Simulation summary

formula	symmetry	case	theory	remark	highest phonon wavenumber at q = 0 (without LO–TO splitting) [cm⁻¹]	experiment
Be-Pd compound BePd	No. 221	on the lattice of BeNi	PET-OMat-S (machine-learned potential)	without LO-TO splitting	580	-
MnFeOS	No. 160	-	PET-OMat-S (machine-learned potential)	without LO-TO splitting	347	-
ZrSi5C6	P3m1	-	GFN1-xTB (tight binding)	without LO-TO splitting	831	-
B2 CoGa	No. 221	-	PBE	without LO-TO splitting	230	-
GeSi₃C₃Sn	No. 25	-	GFN1-xTB (tight binding)	without LO-TO splitting	767	-
LiNiO₆Br	No. 149	-	PBE	without LO-TO splitting	643	-
chalcopyrite copper indium diselenide	No. 122	at 0.5 GPa	SevenNet-l3i5 (machine-learned potential)	without LO-TO splitting	206	CuInSe2 (I-42d) at ambient pressure: highest zone-centre phonon 212 cm⁻¹ (unpolarised far-infrared reflectivity)
ScInN₂ (scandium indium nitride)	No. 166	+1.6% biaxial strain in the (0001) plane	PBEsol	without LO-TO splitting	562	-
NbS2	-	sheet, on the lattice of NbSe2	PET-MAD-S 1.6 (machine-learned potential)	without LO-TO splitting	371	-
w-boron nitride	No. 186	-	PET-OMat-S+D3(BJ) (machine-learned potential)	without LO-TO splitting	1128	BN (hexagonal layered (h-BN), P63/mmc): highest zone-centre phonon 1365 cm⁻¹ (powder, Raman spectroscopy)
ST12 germanium	-	+2.4% uniaxial strain along [110], other dimensions held	CHGNet 0.3.0 (machine-learned potential)	doubtful: it relaxed to a cell whose proportions differ from the given one's by over 8%; without LO-TO splitting	158	unstrained Ge (diamond, Fd-3m): highest zone-centre phonon 300.7 cm⁻¹ (single crystal, 298 K, Raman scattering)
Ce-Ir compound CeIr₅	No. 191	-	r2SCAN	without LO-TO splitting	218	-
ZrTiO₄ (zirconium titanate)	No. 119	-2% biaxial strain in the (001) plane	MACE-MPA-0+D3(BJ) (machine-learned potential)	without LO-TO splitting	663	unstrained ZrTiO4 (zirconium titanate, Zr/Ti disordered, Pbcn): highest zone-centre phonon 790 cm⁻¹ (powder, Raman spectroscopy)
K₂TaBiO₆ (potassium tantalum bismuth oxide)	No. 225	on the lattice of K2TaNbO6	r2SCAN	without LO-TO splitting	927	-
InSbSeTe₂	-	two-dimensional crystal, on the lattice of BiSbSeTe2	PET-OMat-S (machine-learned potential)	without LO-TO splitting	166	-
hcp Al	P63/mmc	-0.5% biaxial strain in the (0001) plane	rVV10	without LO-TO splitting	305	-
TiSnS₄ (titanium tin sulfide)	-	two-dimensional crystal, -3% biaxial strain in its plane	PBE	without LO-TO splitting	375	-
wurtzite gallium nitride	No. 186	+1.5% uniaxial strain along [11-20], other dimensions held	Tersoff (force field)	without LO-TO splitting	773	unstrained GaN (P63mc): highest zone-centre phonon 692 cm⁻¹ (300 K, inelastic x-ray scattering)
CuS (copper(II) sulfide)	No. 131	-	PBE	without LO-TO splitting	330	CuS (hexagonal, P63/mmc): highest zone-centre phonon 474 cm⁻¹ (film, Raman spectroscopy)
Pb₂ZrTiS₆ (lead zirconium titanium sulfide)	No. 38	-	PET-OMat-S (machine-learned potential)	without LO-TO splitting	383	-
Au-Pd-Sn compound Au₂PdSn₃	No. 164	-	PBEsol	without LO-TO splitting	187	-
Mg-Pt-Ag-Ga compound MgPtAgGa	No. 216	-	PET-OMAD-S (machine-learned potential)	without LO-TO splitting	254	-
HgZnSSe	No. 160	-2.4% uniaxial strain along [0001]	Stillinger-Weber (force field)	without LO-TO splitting	427	-
InGa₂Al₃N₆ (indium gallium aluminum nitride)	No. 156	-1.6% biaxial strain in the (10-10) plane	PBE	without LO-TO splitting	820	-
MgZn₃HfO₆ (magnesium zinc hafnium oxide)	No. 160	-	SevenNet-l3i5 (machine-learned potential)	without LO-TO splitting	613	-
AuCu I	-	-0.5% biaxial strain in the (001) plane	r2SCAN	without LO-TO splitting	192	-
Rb₂Sr₂Cl₃I₃	No. 47	-	PET-OMat-S (machine-learned potential)	without LO-TO splitting	240	-
Fe-Pt-Ni compound Fe₂PtNi	No. 47	-	PET-OMat-S (machine-learned potential)	without LO-TO splitting	242	-
rock-salt aluminum phosphide	No. 225	-	optB88-vdW	without LO-TO splitting	192	AlP (F-43m): zone-centre TO phonon 54.6 meV (300 K)
CdZnSSe	No. 156	at 1 GPa	PET-OMAD-S (machine-learned potential)	without LO-TO splitting	323	-
InGaO₃ (indium gallium oxide)	No. 194	-	PBE	without LO-TO splitting	624	-
Ga5BN4As2	P3m1	-	PET-MAD-S 1.6 (machine-learned potential)	without LO-TO splitting	868	-